DFT results

PBEsol predicts that Ga2PAs (space group P-4m2) (on the lattice of In2PAs) (remark: without LO-TO splitting) has an ω_max(Γ) of 244 1/cm.
rev-vdW-DF2 predicts that PtSeTe (space group P3m1) has a mean density of states in a window of roughly ±0.2 eV centred on EF of 0.344 states/eV per atom and a Fermi velocity averaged over the Fermi surface of 5.211 10⁵ m/s.
EAM (force field) predicts that W ((110) in-plane biaxial strain of -0.75%) has an average volume per atom of 15.3 Å^3/atom. Experiment gives unstrained W (Im-3m) a volume of 15.85 Å³/atom (diffraction).
r2SCAN predicts that Be (space group Im-3m) (remark: doubtful: it includes the strain energy of another functional's geometry) has an energy with respect to the hexagonal close-packed structure of 93.49 meV per atom.
PBE gives tetragonal Ca₂HfZrO₆ (space group P4/mmm, no. 123) a CBM effective mass of 0.53 m0.
r2SCAN gives trigonal GaAlP₂ (space group P3m1, no. 156) (external pressure of 6 GPa) a volumetric strain of -5.729 %.
SCAN predicts that CoPt3Ge2Si2 (space group Pm) (on the lattice of CoNi3Ge2Si2) has a mean density of states in a window of roughly ±0.2 eV centred on EF of 0.217 states/eV per atom.
MACE-MPA-0 (machine-learned potential) predicts that hexagonal Ta₄VN₅ (space group P6̄m2, no. 187) ((0001) in-plane biaxial strain of +1.6%) has an average volume per atom of 10.8 Å^3/atom.